Simulation summary

We ran DFT (LDA) on Ag₃Sb [Pmm2] and found that its atomic volume is 18 Å³/atom. Experimentally, it has a volume of 18.69 Å³/atom (diffraction).

When simple cubic As is calculated with DFT-PBEsol, the D(E) averaged from about 0.2 eV below to about 0.2 eV above E_F is 0.420 states/eV per atom, the G_H is 41.65 GPa, the aggregate Young's modulus Y (VRH) is 107.9 GPa, the second-order elastic constant C11 is 196.4 GPa, the second-order elastic constant C12 is 33.13 GPa and the second-order elastic constant C44 is 25.60 GPa. Experimentally, As (R-3m) has a Young's modulus of 75.8 GPa.

When CuSbS₂O₈ [Pm] (-2.4% (001) biaxial strain) is calculated with DFT-PBEsol (remark: doubtful: the gap is so narrow that the bands may be crossed or inverted), the computed minimum direct band gap is 0.292 eV.

We ran DFT-PBEsol on Ba3Si6N4O9 [P3] (+3% biaxial strain in the (0001) plane, other dimensions held) (remark: doubtful) and found that its harmonic average of the effective mass of holes over crystal directions is 4.066 m_e.

When Zr₂TiSiO₈ [I-4m2] is calculated with MACE-MPA-0 (machine-learned potential), the second-order elastic constant C44 is 53.69 GPa.

When Li₂InSb [P4/mmm] (+2.4% (001) biaxial strain) is calculated with DFT-PBEsol (remark: doubtful: the k-mesh, or the interpolation on it, may be too coarse), the E(ε) − E(0) is 5.564 meV/atom and the avg. in-plane stress (+ = tension) is 1.819 GPa.

We ran PBE+D3(BJ) on ordered NbMoS₂.₅Se₁.₅ [P3m1] (+2.4% (0001) biaxial strain) (remark: doubtful) and found that its D(E) averaged from about 0.4 eV below to about 0.4 eV above E_F is 0.386 states/eV per atom.

We ran DFT-PBE on Fe₃ZnSi₆ [R-3m] and found that its unit-cell parameter a is 3.753 angstrom and its lattice parameter c is 34.31 angstrom.